Computed values

Ca2Ga2GeO7 (space group P21) / a hybrid's calculation of manganese's light (HSE06 ΔSCF on r²SCAN+U's structure, scaled to measurement) / emission energy E_em of Mn²⁺ 1.854 eV